Calculated properties

| formula | space group | case | experimental value | functional | remark | result |
|---|---|---|---|---|---|---|
| Ir4ZnGa3 | P4/mmm | - | - | r2SCAN | - | ΔEf -0.5 eV per atom |
| Mg6Ni2Ag | P-3m1, No. 164 | - | - | MACE-MPA-0 (machine-learned potential) | - | isotropic shear modulus μ (Hill approximation) 18.88 GPa; aggregate Young's modulus Y (VRH) 51.20 GPa; C11 97.09 GPa; C12 52.35 GPa; C13 31.77 GPa; C33 107.0 GPa |
| Sr2SnCl8 | C2/m, No. 12 | - | - | PBEsol | - | median optical transition energy 8.236 eV |
| Cr3Ir | Pm-3n, No. 223 | - | a = 4.685 Å (experimental value quoted from ICSD 102780) | r2SCAN | - | a 4.605 Å; D_calc 11.84 g/cm3; average distance from each atom to its closest neighbor 2.371 Å |
| SrLaAgS2Se | Cmcm, No. 63 | - | - | HSE06 | - | ΔEf -1.8 eV per atom |
| La2Rh4FeP3 | P-4m2 | - | - | r2SCAN | - | calculated band gap 0.0 eV |
| Ag5Li3 | P4/mmm | - | - | r2SCAN | - | a 2.893 Å; lattice parameter c 16.80 Å; D_calc 6.615 g/cm3; average distance from each atom to its closest neighbor 2.831 Å; longest Li–X distance (X = first-shell neighbor) 3.148 Å |
| C2H6N4Se2 | P2_1/c, No. 14 | at 1.5 GPa | - | rVV10 | - | V/N 11 Å^3/atom |
| Ag3VO4 | I-42m | - | - | HSE06 | - | calculated minimum direct band gap 2.450 eV |
| epsilon-Bi2O3 | - | - | Bi2O3 (δ): band gap = 2.75 eV (indirect) | r2SCAN | - | calculated band gap 2.7 eV |
| Gd3S2F4 | I4/mmm, No. 139 | -3% uniaxial strain along [001] | - | PBEsol | - | V/N 16 Å^3/atom |
| Au5AgSb | P4/mmm, No. 123 | - | - | vdW-DF | - | density of states within about 0.2 eV of the Fermi energy 0.410 states/eV per atom |
| NbW2Co4 | I4mm, No. 107 | - | - | WC | doubtful: it includes the strain energy of another functional's geometry | ΔEf 0.2 eV per atom |
| MgC2 | P42/mnm | +0.8% biaxial strain in the (001) plane | - | LDA | - | median optical transition energy 6.359 eV; elastic strain energy 1.141 meV per atom; average in-plane stress (tensile positive) 1.929 GPa |
| AgSnAs | R-3m, No. 166 | - | - | r²SCAN+rVV10 | - | density of states within about 0.2 eV of the Fermi energy 0.263 states/eV per atom |
| Sn3Sb | I-42d, No. 122 | - | - | rMS-RPBEl | - | ΔEf 0.0 eV per atom |
| monoclinic Cu2GeS3 | Cc, No. 9 | +3.38% shear strain between [001] and [010] | unstrained Cu2GeS3 (Cc): band gap = 1.59 eV (exciton photoluminescence) | vdW-DF-cx | - | calculated minimum direct band gap 0.395 eV |
| Ti4FeRh | P4/mmm, No. 123 | - | - | AM05 | - | V/N 14 Å^3/atom |
| LuPd2Sb | Fm-3m | - | - | MACE-MPA-0 (machine-learned potential) | - | V/N 19 Å^3/atom |
| CoAg2Cu2 | I4/mmm | -1% biaxial strain in the (001) plane | - | LDA | - | V/N 13 Å^3/atom |
| BeHg2ZnTe4 | P-4m2, No. 115 | - | - | r2SCAN | - | calculated band gap 0.8 eV |
| MgSc2SiO6 | P-6m2, No. 187 | - | - | optPBE-vdW | - | V/N 11 Å^3/atom |
| CsAlTe2 | Immm, No. 71 | at 8 GPa | - | HSE06 | - | calculated band gap 1.7 eV |
| D019 V3Sn | P63/mmc | - | - | LDA | - | density of states within about 0.2 eV of the Fermi energy 1.330 states/eV per atom |
| MnNi2Al3 | P4/mmm, No. 123 | - | - | PBEsol | - | C33 191.1 GPa; C44 134.4 GPa; highest spin moment of any atom 2.071 μ_B; Hill-averaged Poisson ratio 0.276; aggregate compressional wave velocity VP 6.902 km/s; polycrystalline transverse sound velocity 3.840 km/s |
| Mo3Zn | Pm-3n, No. 223 | - | - | MS-B86bl | - | ΔEf 0.0 eV per atom |
| MnAl12 | Im-3 | +0.75% uniaxial strain along [111] | - | PBEsol | - | density of states within about 0.4 eV of the Fermi energy 0.300 states/eV per atom; elastic strain energy 0.496 meV per atom; longitudinal stress in uniaxial tension (+) or compression (−) 1.312 GPa |
| KFeSe2 | C2/c | +1.5% biaxial strain in the (001) plane | - | r2SCAN | - | total magnetic moment per atom 0.0 μB per atom |
| MgGa2SSe3 | P1, No. 1 | +2% uniaxial strain along [001] | - | PET-OMAD-S (machine-learned potential) | - | elastic strain energy 1.573 meV per atom; longitudinal stress in uniaxial tension (+) or compression (−) 1.053 GPa |
| Zr3Ti3N | P1, No. 1 | at 6 GPa | - | r2SCAN | - | density of states within about 0.2 eV of the Fermi energy 0.857 states/eV per atom |
| rhombohedral S | R-3, No. 148 | -1.5% biaxial strain in the (11-20) plane | - | r²SCAN+D3(BJ) | - | median optical transition energy 5.912 eV; elastic strain energy 1.194 meV per atom; average in-plane stress (tensile positive) -0.470 GPa |
| Pb2Hg2SeTe3 | P-4m2, No. 115 | - | - | HSE06 | - | V/N 39 Å^3/atom |